Relaxed structures from a DFT study of Ge on Se's site in Sb2Se3 (Pnma)

They can include metastable forms and reference structures, such as a clean host or a free molecule. Learned potentials proposed many of the starting structures, and made any amorphous part.

A periodic cell (GeSb24Se35, charge +2), relaxed in r2SCAN+rVV10 with forces of up to 0.11 eV/Å left:
60
Lattice="0 0 -11.609 0 -11.9659 0 -12.0115 0 0" pbc="T T T"
Sb -4.216 -9.18 -11.27
Sb -4.27 -1.144 -11.303
Sb -4.157 -5.138 -11.079
Se -10.399 -8.859 -10.962
Se -10.422 -4.909 -10.966
Se -10.448 -0.913 -10.957
Se -6.602 -9.066 -10.16
Se -6.642 -5.148 -10.241
Se -6.62 -1.139 -10.149
Sb -11.636 -6.881 -9.655
Sb -11.55 -10.848 -9.553
Sb -11.63 -2.906 -9.582
Se -3.467 -11.079 -9.436
Se -3.428 -3.148 -9.416
Se -3.444 -7.091 -9.35
Sb -5.678 -10.941 -8.032
Se -9.383 -10.838 -7.977
Se -9.483 -6.846 -8.02
Se -9.472 -2.869 -8.032
Sb -5.631 -3.107 -7.911
Sb -5.613 -7.056 -7.774
Se -0.611 -8.827 -7.279
Se -0.616 -4.835 -7.252
Se -0.623 -0.848 -7.322
Se -4.384 -1.069 -6.685
Se -4.511 -9.112 -6.481
Se -4.479 -5.037 -6.424
Sb -10.252 -8.794 -6.201
Sb -10.231 -4.851 -6.235
Sb -10.27 -0.849 -6.222
Sb -1.713 -10.729 -5.397
Sb -1.726 -6.766 -5.349
Sb -1.668 -2.808 -5.329
Se -7.47 -7.114 -5.154
Se -7.419 -3.029 -5.217
Ge -7.507 -0.602 -4.36
Se -11.364 -10.836 -4.294
Se -11.356 -6.841 -4.296
Se -11.318 -2.838 -4.256
Sb -5.086 -1.883 -4.164
Sb -6.327 -5.119 -3.814
Sb -6.333 -8.942 -3.584
Se -2.505 -8.821 -3.55
Se -2.46 -4.831 -3.531
Se -2.431 -0.772 -3.536
Se -8.597 -9.14 -2.287
Se -8.555 -5.08 -2.292
Se -8.607 -1.066 -2.235
Sb -0.337 -8.825 -1.99
Sb -0.286 -4.829 -1.977
Sb -0.241 -0.839 -1.848
Se -5.421 -7.19 -1.723
Se -5.338 -11.091 -1.488
Se -5.383 -3.122 -1.51
Se -1.474 -10.789 -0.552
Se -1.484 -6.818 -0.613
Se -1.487 -2.837 -0.605
Sb -7.815 -7.058 -0.505
Sb -7.779 -3.107 -0.472
Sb -7.725 -11.079 -0.407

A periodic cell (GeSb48Se71, charge +4), relaxed in r2SCAN+rVV10:
120
Lattice="0 11.9659 11.609 0 11.9659 -11.609 -12.0115 0 11.609" pbc="T T T"
Se -0.584 10.961 -7.284
Se -0.627 14.95 -7.307
Sb -1.717 8.975 -5.356
Sb -1.714 12.955 -5.331
Sb -6.315 10.933 -3.812
Se -2.549 6.995 -3.559
Se -2.539 14.956 -3.554
Se -2.533 10.97 -3.548
Se -8.533 10.966 -2.297
Sb -0.391 6.955 -1.974
Sb -0.376 10.957 -1.977
Sb -0.379 14.957 -1.991
Sb -0.368 18.95 -1.991
Sb -0.458 2.974 -1.942
Se -5.343 8.977 -1.473
Se -5.352 12.923 -1.457
Se -5.36 16.935 -1.489
Se -1.586 4.984 -0.596
Sb -7.796 8.917 -0.584
Se -1.547 8.968 -0.604
Se -1.543 12.973 -0.617
Se -1.535 16.971 -0.616
Se -1.541 20.938 -0.604
Sb -7.796 12.953 -0.468
Sb -4.268 14.888 0.292
Sb -4.238 10.902 0.382
Sb -4.207 18.867 0.437
Sb -4.175 7.023 0.638
Se -10.43 10.959 0.614
Se -6.669 6.93 1.434
Se -6.606 10.953 1.547
Se -6.614 14.956 1.463
Sb -11.569 12.953 1.992
Se -3.467 12.964 2.197
Se -3.465 16.996 2.191
Se -3.514 8.943 2.329
Se -3.476 0.981 2.43
Se -3.483 4.975 2.399
Se -3.461 20.887 2.367
Sb -5.753 12.805 3.408
Se -9.451 8.949 3.602
Se -9.407 12.958 3.601
Se -9.474 16.949 3.556
Sb -5.675 17.106 3.634
Sb -5.746 4.963 3.947
Sb -5.72 20.981 3.933
Sb -5.746 8.93 3.971
Se -0.654 6.979 4.284
Se -0.685 10.969 4.306
Se -0.69 14.957 4.282
Se -0.65 18.936 4.328
Se -4.575 15.128 5.041
Se -4.613 10.979 5.117
Se -4.495 2.966 5.21
Se -4.482 6.935 5.235
Se -4.481 18.983 5.165
Se -4.466 22.948 5.209
Sb -10.292 18.967 5.341
Sb -10.296 6.943 5.4
Sb -10.234 10.936 5.383
Sb -10.285 14.978 5.367
Ge -6.776 14.787 6.078
Sb -1.775 8.965 6.232
Sb -1.804 12.93 6.215
Sb -1.732 4.986 6.256
Sb -1.77 16.97 6.255
Se -7.554 0.956 6.435
Se -7.573 4.895 6.438
Se -7.517 20.933 6.435
Se -7.51 8.871 6.493
Se -7.64 17.05 6.452
Se -11.413 4.962 7.322
Se -11.361 8.967 7.326
Se -11.357 12.97 7.336
Se -11.368 16.956 7.299
Sb -6.254 18.953 7.716
Sb -6.335 2.935 7.763
Sb -6.329 6.855 7.792
Sb -6.376 10.727 8.036
Se -2.586 10.956 8.036
Se -2.622 14.942 8.045
Se -2.532 6.971 8.055
Sb -6.029 14.87 8.717
Se -8.527 2.945 9.341
Se -8.556 6.916 9.325
Se -8.478 18.926 9.325
Se -8.624 11.019 9.35
Se -8.487 14.867 9.427
Sb -0.422 10.963 9.629
Se -5.445 9.06 9.906
Se -5.357 16.958 10.104
Se -5.372 12.863 10.227
Se -1.576 12.94 11.045
Sb -7.792 4.95 11.124
Sb -7.824 8.898 11.114
Sb -7.826 12.876 11.35
Sb -7.771 17 11.318
Se -10.471 2.985 12.202
Se -10.473 6.986 12.224
Se -10.471 10.975 12.221
Se -10.468 14.952 12.218
Se -10.433 18.926 12.223
Sb -4.17 14.944 12.317
Sb -4.126 10.911 12.353
Se -6.647 7.06 12.965
Se -6.635 10.916 13.092
Se -6.663 14.946 13.132
Sb -11.633 4.981 13.605
Sb -11.644 8.971 13.591
Sb -11.653 12.972 13.591
Sb -11.632 16.955 13.595
Sb -11.584 20.945 13.6
Se -9.488 8.992 15.175
Se -9.506 12.958 15.176
Se -9.492 16.939 15.186
Sb -5.782 12.95 15.586
Sb -10.325 10.975 16.988
Sb -10.334 14.942 16.973
Se -11.41 8.98 18.896
Se -11.454 12.966 18.891

A periodic cell (GeSb48Se71, charge +4), relaxed in r2SCAN+rVV10:
120
Lattice="0 11.9659 11.609 0 11.9659 -11.609 -12.0115 0 11.609" pbc="T T T"
Se -0.467 11.027 -7.244
Se -0.446 14.908 -7.231
Sb -1.725 9.029 -5.402
Sb -1.648 12.964 -5.382
Sb -6.329 10.964 -3.882
Se -2.501 7.045 -3.594
Se -2.484 10.961 -3.582
Se -2.486 14.977 -3.587
Sb -0.384 3.086 -2.188
Sb -0.311 10.945 -2.004
Sb -0.314 14.977 -2.023
Sb -0.386 6.962 -1.919
Sb -0.391 18.971 -1.932
Se -5.39 8.951 -1.586
Se -5.349 12.966 -1.605
Sb -7.82 8.973 -0.654
Se -1.476 12.967 -0.721
Se -1.546 4.966 -0.637
Se -1.554 8.978 -0.599
Sb -7.77 12.969 -0.586
Se -1.552 16.958 -0.606
Se -1.534 20.983 -0.636
Sb -4.21 15.001 0.246
Sb -4.218 10.951 0.252
Sb -4.228 7.103 0.62
Sb -4.221 18.824 0.621
Se -10.387 11.065 0.758
Se -6.623 10.943 1.331
Se -6.62 14.987 1.313
Se -6.704 6.99 1.443
Sb -12.009 12.983 1.483
Se -3.289 12.966 1.963
Se -3.468 5.033 2.317
Se -3.589 9.076 2.314
Se -3.592 16.855 2.309
Se -3.474 20.897 2.321
Sb -5.712 12.98 3.016
Se -9.451 8.945 3.606
Se -9.445 16.983 3.622
Sb -5.704 5.019 3.859
Sb -5.71 20.934 3.867
Sb -5.85 9.06 3.977
Sb -5.861 16.899 4.018
Se -0.622 7.006 4.282
Se -0.689 10.975 4.26
Se -0.687 14.963 4.257
Se -0.631 18.929 4.282
Se -8.266 12.993 4.472
Se -4.752 11.242 5.077
Se -4.729 14.709 5.066
Se -4.468 3.01 5.163
Sb -10.224 6.896 5.249
Se -4.508 7.059 5.161
Se -4.5 18.892 5.162
Se -4.465 22.933 5.161
Sb -10.225 19.038 5.269
Sb -10.219 10.773 5.632
Sb -10.201 15.154 5.65
Ge -6.512 12.998 6.131
Sb -1.77 12.973 6.109
Sb -1.719 4.95 6.211
Sb -1.779 8.925 6.217
Sb -1.772 17.025 6.208
Se -7.542 0.994 6.369
Se -7.553 4.966 6.367
Se -7.552 20.954 6.37
Se -7.466 9 6.514
Se -7.455 16.912 6.514
Se -11.432 4.965 7.311
Se -11.344 8.907 7.289
Se -11.346 17.042 7.305
Se -11.319 12.965 7.399
Sb -6.323 2.987 7.706
Sb -6.334 6.902 7.739
Sb -6.342 19.018 7.752
Se -2.518 6.932 8.019
Se -2.573 10.984 7.998
Se -2.59 14.953 7.996
Sb -6.234 10.771 8.257
Sb -6.207 15.14 8.286
Se -8.563 2.977 9.219
Se -8.571 22.949 9.224
Se -8.558 6.992 9.291
Se -8.56 18.925 9.301
Sb -0.367 10.886 9.428
Se -8.552 11.031 9.352
Se -8.535 14.921 9.369
Se -5.384 5.016 10.023
Se -5.406 8.944 10.079
Se -5.394 16.999 10.106
Se -5.381 12.969 10.16
Sb -7.82 4.981 10.95
Se -1.566 12.974 10.889
Sb -7.781 12.954 11.242
Sb -7.767 8.866 11.271
Sb -7.767 17.038 11.281
Se -10.488 6.945 12.239
Se -10.476 10.964 12.2
Sb -4.224 10.953 12.199
Se -10.473 14.968 12.196
Sb -4.237 14.978 12.192
Se -10.486 18.992 12.231
Se -10.384 2.919 12.357
Se -6.707 6.977 13.035
Se -6.668 10.935 13.112
Se -6.673 14.99 13.122
Sb -11.701 8.969 13.533
Sb -11.686 12.972 13.514
Sb -11.702 16.972 13.514
Sb -11.623 21.011 13.639
Sb -11.615 4.936 13.66
Se -3.509 12.964 13.928
Se -9.493 9.018 15.092
Se -9.52 12.967 15.118
Se -9.493 16.913 15.082
Sb -5.742 12.974 15.533
Sb -10.308 11 16.903
Sb -10.31 14.941 16.905
Se -11.437 12.973 18.847
Se -11.434 9.012 18.93

A periodic cell (GeSb24Se35, charge +4), relaxed in r2SCAN+rVV10 with forces of up to 0.12 eV/Å left:
60
Lattice="0 0 -11.609 0 -11.9659 0 -12.0115 0 0" pbc="T T T"
Se -10.439 -0.976 -11.071
Sb -4.141 -0.989 -11.115
Se -10.42 -8.961 -11.04
Sb -4.055 -8.847 -11.017
Se -10.418 -4.966 -11.031
Sb -4.038 -5.027 -11.008
Se -6.582 -5.076 -10.315
Se -6.538 -8.965 -10.141
Se -6.59 -1.04 -10.132
Sb -11.55 -10.952 -9.652
Sb -11.601 -2.966 -9.656
Sb -11.582 -6.957 -9.65
Se -3.415 -10.974 -9.34
Se -3.436 -3.024 -9.312
Se -3.439 -6.95 -9.213
Sb -5.758 -10.841 -8.152
Se -9.497 -2.937 -8.051
Se -9.425 -10.933 -8.02
Se -9.48 -6.949 -8.012
Sb -5.764 -3.113 -7.994
Sb -5.797 -6.993 -7.604
Se -0.664 -0.94 -7.358
Se -0.632 -8.926 -7.316
Se -0.661 -4.93 -7.344
Se -4.66 -1.101 -6.585
Se -4.562 -9.032 -6.528
Se -4.509 -4.96 -6.471
Sb -10.339 -0.96 -6.257
Sb -10.291 -8.924 -6.228
Sb -10.316 -4.936 -6.25
Ge -6.855 -0.771 -5.508
Sb -1.793 -10.869 -5.408
Sb -1.763 -6.906 -5.405
Sb -1.782 -2.951 -5.401
Se -7.67 -3.055 -5.171
Se -7.444 -6.992 -5.129
Se -11.46 -10.932 -4.311
Se -11.411 -6.931 -4.329
Se -11.431 -2.932 -4.333
Sb -6.215 -4.93 -3.965
Se -2.57 -8.907 -3.597
Sb -6.247 -8.811 -3.563
Se -2.541 -4.932 -3.596
Se -2.635 -0.938 -3.599
Sb -5.934 -0.951 -2.935
Se -8.565 -9.073 -2.324
Se -8.487 -4.982 -2.342
Se -8.424 -0.952 -2.219
Sb -0.409 -8.907 -2.019
Sb -0.382 -4.904 -2.031
Sb -0.463 -0.918 -1.991
Se -5.379 -7.091 -1.697
Se -5.309 -3.037 -1.509
Se -5.338 -10.931 -1.385
Se -1.567 -10.875 -0.603
Sb -7.84 -6.978 -0.637
Se -1.541 -6.891 -0.632
Se -1.567 -2.93 -0.627
Sb -7.783 -3.132 -0.403
Sb -7.84 -10.985 -0.316

A periodic cell (GeSb48Se71, charge +4), relaxed in r2SCAN+rVV10:
120
Lattice="0 11.9659 11.609 0 11.9659 -11.609 -12.0115 0 11.609" pbc="T T T"
Se -0.617 10.936 -7.324
Se -0.576 14.921 -7.308
Sb -1.722 8.936 -5.376
Sb -1.706 12.926 -5.355
Sb -6.326 10.938 -3.87
Se -2.521 6.95 -3.573
Se -2.531 10.929 -3.575
Se -2.526 14.92 -3.575
Se -8.513 10.928 -2.288
Sb -0.408 2.941 -2.006
Sb -0.359 6.924 -2.011
Sb -0.377 10.921 -2.008
Sb -0.368 14.921 -2.006
Sb -0.38 18.919 -1.995
Se -5.347 8.921 -1.508
Se -5.345 12.93 -1.48
Se -5.329 16.879 -1.503
Se -1.525 4.946 -0.621
Se -1.527 8.913 -0.635
Se -1.534 12.921 -0.64
Se -1.537 16.921 -0.627
Se -1.576 20.897 -0.613
Sb -7.78 8.908 -0.506
Sb -7.788 12.889 -0.485
Sb -4.257 10.976 0.269
Sb -4.192 7.005 0.41
Sb -4.228 14.957 0.36
Se -10.46 10.93 0.57
Sb -4.166 18.832 0.626
Se -6.627 6.828 1.345
Se -6.604 10.893 1.435
Se -6.599 14.902 1.516
Sb -11.564 12.939 1.97
Se -3.455 8.871 2.167
Se -3.453 12.89 2.177
Se -3.446 4.978 2.337
Se -3.501 16.905 2.316
Se -3.468 20.88 2.377
Sb -5.738 13.043 3.39
Se -9.462 8.937 3.531
Sb -5.674 8.769 3.597
Se -9.401 12.921 3.577
Se -9.438 16.935 3.584
Sb -5.702 4.894 3.902
Sb -5.732 20.912 3.921
Sb -5.735 16.933 3.957
Se -0.641 6.948 4.298
Se -0.68 10.932 4.26
Se -0.672 14.917 4.283
Se -0.649 18.906 4.262
Se -4.574 10.748 5.021
Se -4.472 6.894 5.136
Se -4.606 14.87 5.086
Se -4.459 2.919 5.185
Se -4.467 18.934 5.212
Se -4.482 22.909 5.185
Sb -10.286 6.928 5.316
Sb -10.269 10.907 5.345
Sb -10.227 14.949 5.361
Sb -10.289 18.945 5.378
Ge -6.777 11.06 6.067
Sb -1.713 4.941 6.226
Sb -1.761 8.91 6.228
Sb -1.789 12.958 6.194
Sb -1.753 16.921 6.221
Se -7.538 0.954 6.409
Se -7.505 4.907 6.414
Se -7.615 8.789 6.425
Se -7.562 20.947 6.403
Se -7.492 16.977 6.469
Se -11.389 4.945 7.274
Se -11.357 8.929 7.278
Se -11.35 12.916 7.318
Se -11.356 16.916 7.298
Sb -6.225 6.882 7.682
Sb -6.303 2.934 7.772
Sb -6.318 18.997 7.763
Se -2.54 6.924 8.024
Se -2.612 10.937 8.018
Se -2.576 14.929 8.021
Sb -6.365 15.118 8.021
Sb -6.003 10.978 8.695
Se -8.52 2.915 9.289
Se -8.454 6.915 9.3
Se -8.606 14.834 9.34
Se -8.545 18.926 9.303
Se -8.465 10.982 9.4
Sb -0.449 10.935 9.646
Se -5.426 16.792 9.889
Se -5.336 8.888 10.084
Se -5.366 12.984 10.211
Sb -7.777 4.945 11.007
Se -1.57 12.946 11.025
Sb -7.81 16.924 11.093
Sb -7.766 8.813 11.277
Sb -7.817 12.933 11.342
Se -10.415 2.955 12.2
Se -10.418 6.96 12.202
Se -10.459 10.927 12.198
Se -10.466 14.907 12.199
Se -10.46 18.902 12.201
Sb -4.159 10.929 12.3
Sb -4.111 14.965 12.316
Se -6.663 6.955 13.026
Se -6.65 10.908 13.113
Se -6.616 14.929 13.065
Sb -11.568 4.946 13.576
Sb -11.617 8.938 13.581
Sb -11.64 12.92 13.568
Sb -11.635 16.922 13.564
Sb -11.626 20.914 13.577
Se -3.463 12.926 14.011
Se -9.479 8.949 15.169
Se -9.493 12.926 15.155
Se -9.48 16.891 15.15
Sb -5.768 12.925 15.546
Sb -10.329 10.951 16.955
Sb -10.312 14.918 16.959
Se -11.407 8.958 18.908
Se -11.441 12.923 18.874

A periodic cell (GeSb24Se35, charge +3, atomic moments summing to 0.6 μB), relaxed in r2SCAN+rVV10:
60
Lattice="0 0 -11.609 0 -11.9659 0 -12.0115 0 0" pbc="T T T"
Sb -4.212 -8.889 -11.294
Sb -4.243 -0.995 -11.197
Sb -4.249 -4.962 -11.026
Se -10.386 -9.152 -10.867
Se -10.508 -5.079 -10.929
Se -10.462 -1.038 -10.922
Se -6.614 -8.872 -10.245
Sb -12.002 -11.054 -10.118
Se -6.623 -0.917 -10.081
Se -6.682 -4.963 -10.01
Sb -11.657 -7.121 -9.566
Sb -11.732 -3.046 -9.641
Se -3.325 -10.942 -9.493
Se -3.451 -6.98 -9.339
Se -3.521 -2.879 -9.233
Sb -5.667 -10.735 -8.312
Se -9.52 -3.038 -8.058
Se -9.472 -7.091 -8.013
Sb -5.821 -2.938 -7.877
Sb -5.649 -6.898 -7.777
Se -0.63 -5.052 -7.324
Se -0.565 -0.992 -7.293
Se -8.422 -11.036 -7.179
Se -0.506 -9.079 -7.223
Se -4.486 -8.912 -6.528
Sb -10.22 -5.05 -6.361
Se -4.545 -4.889 -6.444
Se -4.998 -0.521 -6.375
Sb -10.308 -1.233 -6.088
Sb -10.242 -8.888 -5.975
Sb -1.729 -11.013 -5.425
Sb -1.748 -7.01 -5.431
Sb -1.783 -3.058 -5.421
Ge -6.971 -11.327 -5.281
Se -7.503 -7.046 -5.225
Se -7.597 -3.09 -5.141
Se -11.391 -6.963 -4.285
Se -11.409 -3.068 -4.331
Se -11.413 -11.043 -4.215
Sb -6.129 -8.979 -3.987
Sb -6.33 -5.063 -3.912
Se -2.479 -9.007 -3.582
Se -2.479 -5.019 -3.598
Se -2.559 -1.074 -3.597
Sb -6.466 -1.333 -3.497
Se -8.429 -9.023 -2.419
Se -8.56 -4.99 -2.292
Se -8.666 -1.033 -2.174
Sb -0.281 -8.927 -2.135
Sb -0.369 -1.115 -2.127
Sb -0.386 -5.006 -1.857
Se -5.328 -10.981 -1.562
Se -5.308 -6.877 -1.498
Se -5.412 -3.079 -1.403
Se -1.513 -10.975 -0.774
Sb -7.771 -7.018 -0.646
Se -1.533 -7.02 -0.616
Se -1.585 -3.011 -0.573
Sb -7.719 -10.92 -0.512
Sb -7.807 -3.133 -0.386

A periodic cell (GeSb24Se35), relaxed in r2SCAN+rVV10 with forces of up to 0.10 eV/Å left:
60
Lattice="0 0 -11.609 0 -11.9659 0 -12.0115 0 0" pbc="T T T"
Sb -4.227 -8.906 -11.178
Sb -4.23 -4.937 -11.181
Sb -4.237 -0.971 -11.204
Se -10.518 -5.055 -10.948
Se -10.458 -1.005 -10.918
Se -10.443 -9.115 -10.839
Sb -0.018 -11.041 -10.086
Se -6.591 -0.95 -10.07
Se -6.578 -8.95 -10.038
Se -6.577 -4.956 -10.034
Sb -11.718 -7.062 -9.61
Sb -11.717 -3.028 -9.645
Se -3.381 -10.94 -9.356
Se -3.406 -6.971 -9.303
Se -3.413 -2.934 -9.315
Se -9.524 -7.016 -8.055
Se -9.527 -3.01 -8.076
Sb -5.61 -10.91 -7.974
Sb -5.624 -2.989 -7.87
Sb -5.611 -6.936 -7.85
Se -8.882 -10.967 -7.438
Se -0.609 -9.005 -7.258
Se -0.672 -5.001 -7.296
Se -0.625 -0.981 -7.27
Se -4.546 -8.963 -6.405
Sb -10.254 -5.002 -6.373
Se -4.49 -4.938 -6.39
Se -4.565 -0.942 -6.411
Sb -10.259 -8.955 -6.122
Sb -10.279 -1.05 -6.141
Sb -1.787 -10.966 -5.467
Sb -1.783 -6.977 -5.371
Sb -1.791 -2.971 -5.371
Se -7.617 -6.97 -5.197
Se -7.621 -3.087 -5.2
Ge -8.166 -11.055 -4.83
Se -11.408 -10.985 -4.348
Se -11.439 -6.947 -4.236
Se -11.44 -3.021 -4.237
Sb -6.334 -1.037 -4.153
Sb -6.408 -9.025 -4.037
Sb -6.364 -5.026 -3.909
Se -2.511 -9 -3.562
Se -2.507 -0.977 -3.561
Se -2.536 -4.983 -3.548
Se -8.502 -8.929 -2.223
Se -8.509 -4.97 -2.206
Se -8.475 -0.986 -2.233
Sb -0.299 -8.879 -2.132
Sb -0.278 -1.081 -2.141
Sb -0.368 -4.979 -1.977
Se -5.298 -10.927 -1.468
Se -5.307 -6.924 -1.407
Se -5.295 -3.001 -1.408
Se -1.523 -10.955 -0.726
Se -1.523 -7.001 -0.638
Se -1.512 -2.945 -0.634
Sb -7.704 -10.972 -0.498
Sb -7.718 -6.96 -0.455
Sb -7.705 -2.966 -0.452

A periodic cell (GeSb48Se71), relaxed in r2SCAN+rVV10:
120
Lattice="0 11.9659 11.609 0 11.9659 -11.609 -12.0115 0 11.609" pbc="T T T"
Sb -0.004 12.96 -10.092
Se -0.645 10.988 -7.273
Se -0.637 14.919 -7.274
Sb -1.783 9.009 -5.386
Sb -1.82 12.956 -5.435
Sb -6.38 10.949 -3.823
Se -2.555 6.985 -3.555
Se -2.547 10.964 -3.562
Se -2.549 14.945 -3.558
Se -8.558 10.949 -2.256
Sb -0.322 3.079 -2.171
Sb -0.378 6.986 -2
Sb -0.362 10.95 -2.01
Sb -0.364 14.947 -2.009
Sb -0.383 18.912 -2
Se -5.371 8.966 -1.507
Se -5.369 12.961 -1.544
Se -5.365 16.949 -1.501
Se -1.518 4.963 -0.653
Se -1.514 20.95 -0.653
Se -1.546 8.988 -0.624
Se -1.532 12.952 -0.64
Se -1.548 16.918 -0.621
Sb -7.758 8.908 -0.491
Sb -7.736 12.958 -0.484
Sb -4.264 6.888 0.389
Sb -4.243 10.925 0.405
Sb -4.24 15.019 0.411
Sb -4.257 19.039 0.398
Se -10.437 11.021 0.734
Se -6.627 6.985 1.498
Se -6.61 10.983 1.502
Se -6.61 14.934 1.501
Se -3.465 4.985 2.243
Se -3.45 8.997 2.237
Se -3.394 12.957 2.197
Se -3.47 20.939 2.247
Se -3.454 16.925 2.25
Se -9.513 8.965 3.56
Sb -5.595 12.974 3.599
Se -9.513 16.943 3.561
Sb -5.634 8.95 3.713
Sb -5.638 16.98 3.74
Sb -5.643 4.987 3.773
Sb -5.645 20.948 3.785
Se -8.94 12.955 4.095
Se -0.675 6.978 4.307
Se -0.657 10.949 4.31
Se -0.655 14.957 4.307
Se -0.672 18.927 4.305
Se -4.531 10.978 5.148
Se -4.495 3.004 5.183
Se -4.49 6.989 5.172
Se -4.529 14.948 5.158
Se -4.484 18.943 5.176
Se -4.495 22.928 5.184
Sb -10.271 6.996 5.282
Sb -10.278 18.918 5.293
Sb -10.301 10.946 5.493
Sb -10.289 14.977 5.478
Sb -1.778 4.932 6.233
Sb -1.79 8.93 6.244
Sb -1.758 12.954 6.176
Sb -1.788 16.979 6.247
Se -7.564 0.984 6.431
Se -7.565 4.987 6.42
Se -7.62 8.899 6.369
Se -7.613 16.987 6.382
Se -7.564 20.91 6.426
Ge -8.174 12.93 6.661
Se -11.426 4.968 7.347
Se -11.431 8.93 7.328
Se -11.441 12.959 7.262
Se -11.425 16.982 7.333
Sb -6.368 10.958 7.434
Sb -6.384 14.914 7.461
Sb -6.366 6.969 7.709
Sb -6.372 18.919 7.73
Sb -6.381 2.977 7.784
Se -2.543 10.986 8.042
Se -2.547 14.924 8.046
Se -2.559 6.957 8.055
Se -8.482 10.953 9.33
Se -8.489 14.946 9.328
Se -8.552 3.002 9.357
Se -8.521 6.992 9.357
Sb -0.32 10.86 9.448
Se -8.529 18.916 9.361
Se -5.321 12.957 10.132
Se -5.327 8.965 10.173
Se -5.332 16.955 10.168
Se -1.533 12.956 10.902
Sb -7.751 5.042 11.127
Sb -7.749 12.938 11.073
Sb -7.734 9.023 11.161
Sb -7.736 16.868 11.161
Sb -4.281 10.994 12.002
Sb -4.279 14.923 12.012
Se -10.495 6.945 12.245
Se -10.474 10.959 12.237
Se -10.474 14.947 12.235
Se -10.497 18.964 12.242
Se -10.431 2.923 12.346
Se -6.623 6.967 13.107
Se -6.638 10.967 13.114
Se -6.638 14.949 13.12
Sb -11.689 4.957 13.608
Sb -11.681 8.966 13.561
Sb -11.683 12.96 13.552
Sb -11.678 16.953 13.558
Sb -11.688 20.963 13.612
Se -3.491 12.961 13.864
Se -9.502 8.964 15.142
Se -9.497 16.947 15.136
Se -9.511 12.953 15.159
Sb -5.65 12.969 15.419
Sb -10.275 10.963 16.939
Sb -10.274 14.946 16.937
Se -11.398 12.96 18.88
Se -11.428 8.971 18.953

A periodic cell (GeSb24Se35, charge +3, atomic moments summing to 0.6 μB), relaxed in r2SCAN+rVV10 with forces of up to 0.13 eV/Å left:
60
Lattice="0 0 -11.609 0 -11.9659 0 -12.0115 0 0" pbc="T T T"
Sb -4.309 -8.894 -11.205
Sb -4.223 -4.927 -11.178
Sb -4.262 -0.915 -11.207
Se -10.436 -1.003 -10.989
Se -10.519 -5.058 -10.931
Se -10.445 -9.12 -10.847
Se -6.712 -4.838 -10.205
Sb -0.008 -11.058 -10.128
Se -6.7 -8.953 -10.111
Se -6.633 -0.957 -10.112
Sb -11.69 -3.006 -9.65
Sb -11.735 -7.066 -9.6
Se -3.407 -10.898 -9.426
Se -3.571 -6.908 -9.354
Se -3.453 -2.944 -9.395
Sb -5.723 -10.854 -8.124
Se -9.538 -7.055 -8.021
Se -9.518 -2.966 -8.047
Sb -5.677 -2.995 -7.937
Sb -5.727 -6.955 -7.71
Se -0.615 -9.037 -7.253
Se -0.657 -4.991 -7.323
Se -0.612 -0.974 -7.225
Se -8.398 -11.136 -6.665
Se -4.473 -0.942 -6.599
Se -4.605 -8.968 -6.443
Sb -10.238 -5.007 -6.402
Se -4.505 -4.949 -6.446
Sb -10.368 -8.827 -5.995
Sb -10.358 -1.214 -5.971
Sb -1.774 -10.97 -5.463
Sb -1.821 -6.949 -5.391
Sb -1.805 -3.004 -5.385
Se -7.566 -7.053 -5.179
Se -7.513 -3.057 -5.207
Ge -7.484 -11.296 -4.446
Se -11.431 -6.936 -4.296
Sb -5.733 -1.372 -4.29
Se -11.48 -10.995 -4.228
Se -11.469 -3.101 -4.208
Sb -6.376 -5.056 -3.877
Sb -6.266 -8.929 -3.727
Se -2.54 -8.962 -3.575
Se -2.507 -1.012 -3.572
Se -2.544 -5.012 -3.548
Se -8.727 -0.487 -2.688
Se -8.551 -8.84 -2.271
Se -8.562 -4.954 -2.261
Sb -0.364 -8.901 -2.105
Sb -0.281 -1.093 -2.11
Sb -0.419 -5.002 -1.871
Se -5.304 -2.96 -1.568
Se -5.382 -10.922 -1.543
Se -5.379 -6.908 -1.478
Se -1.545 -10.971 -0.76
Sb -7.815 -10.897 -0.6
Se -1.587 -7.002 -0.574
Se -1.555 -2.979 -0.596
Sb -7.803 -6.904 -0.506
Sb -7.621 -3.049 -0.455
